First-principles data

compound	space group	system	theory	result	measured
CsRh$_{4}$ZnAs$_{3}$	P4/mmm, tetragonal	-	r2SCAN+rVV10	net magnetic moment 0.00 μB per atom	-
SrTi3O7	P21/m	(100) surface	DFT-r2SCAN	surface energy 0.38 J/m²	-
RuIr$_{2}$Zn$_{9}$	P$\bar{3}$m1, trigonal	-	DFT-r2SCAN	density 10.92 g/cm³; energy above competing phases 123 meV/atom; cohesive energy 2.94 eV/atom; states at Fermi level 0.39 per eV per atom	-
CuBe5	F-43m	interstitial H	MS2	change of the cell's net moment with one H atom added 0.00 μB	-
CsNi$_{2}$B$_{2}$	P2$_{1}$/c, monoclinic	-	DFT-r2SCAN	net magnetic moment 0.00 μB per atom	-
Zn$_{12}$As$_{7}$Te$_{2}$	Cm, monoclinic	-	DFT-r2SCAN	formation energy -0.26 eV per atom	-
triclinic TcSn7InAg15Se8S16	No. 1	-	r2SCAN+rVV10	net magnetic moment 0.00 μB per atom	-
BeNiAl$_{4}$O$_{8}$	Cmc2$_{1}$, orthorhombic	-	r2SCAN+U	formation energy -3.03 eV per atom	-
Co2NbAl	P63/mmc	-	DFT-r2SCAN	formation energy -0.30 eV per atom	-
(120)-oriented NiPtGe$_{2}$ surface	Pmn2$_{1}$, orthorhombic	spin-paired calculation	DFT-r2SCAN	work function 4.94 eV	-
tantalum disulfide	P$\bar{6}$c2, hexagonal	-	r2SCAN+rVV10	formation energy -1.20 eV per atom	TaS2 (P63/mmc): formation enthalpy -354 kJ/mol (powder, Kubaschewski's thermochemical tables)
Sn(NO$_{3}$)$_{4}$	P2$_{1}$/c, monoclinic	-	r2SCAN+rVV10	density 2.86 g/cm³; energy above competing phases 3 meV/atom; cohesive energy 3.86 eV/atom	-